Simulation summary

Task: estimate the r2SCAN meta-GGA result for Cu4ScTh in F-43m.
Answer: bulk modulus B 108 GPa

Task: estimate the r2SCAN meta-GGA result for Y2Ge3 in Fmmm.
Answer: bulk modulus B 76 GPa

Task: estimate the r2SCAN+rVV10 result for Hg3ZnF4 in P21/c.
Answer: bulk modulus B 49 GPa

Q: What does r2SCAN meta-GGA give for BaSiO3 in Pnma?
A: The bulk modulus B is 76 GPa.

Q: What does r2SCAN meta-GGA give for PtNiW in C2/c?
A: The bulk modulus B is 291 GPa.

Q: What does r2SCAN meta-GGA give for cinnabar-type HgSe?
A: The bulk modulus B is 16 GPa.
As measured, HgSe (F-43m) has a bulk modulus of 51.66 GPa (ultrasonic elastic constants).

Q: What does r2SCAN meta-GGA give for Ta8Cu9O24 in C2/m?
A: The bulk modulus B is 89 GPa.

Q: What does DFT (PBEsol) give for Zr7AuSr16O32 in P-1?
A: The bulk modulus B is 120 GPa.

Task: estimate the r2SCAN+rVV10 result for CdMgBa3Sb2Te2 in R3m.
Answer: bulk modulus B 37 GPa

Q: What does r2SCAN+rVV10 give for Hf5In12Sc13CsSe36 in P2/m?
A: The bulk modulus B is 24 GPa.

Q: What does r2SCAN meta-GGA give for Cr4ZrN5 in R-3m?
A: The bulk modulus B is 262 GPa.

Q: What does r2SCAN+rVV10 give for AlTe in C2/m?
A: The bulk modulus B is 21 GPa.

Task: estimate the r2SCAN meta-GGA result for Ti4RhSe8 in P-3m1.
Answer: bulk modulus B 66 GPa

Task: estimate the r2SCAN+U result for Mo3Cs8AsO16 in P-1.
Answer: bulk modulus B 20 GPa

Task: estimate the DFT (PBEsol) result for Re9Al8Si10 in I4mm.
Answer: bulk modulus B 225 GPa

Q: What does r2SCAN meta-GGA give for Cd4Ba4Ge19 in I-43m?
A: The bulk modulus B is 57 GPa.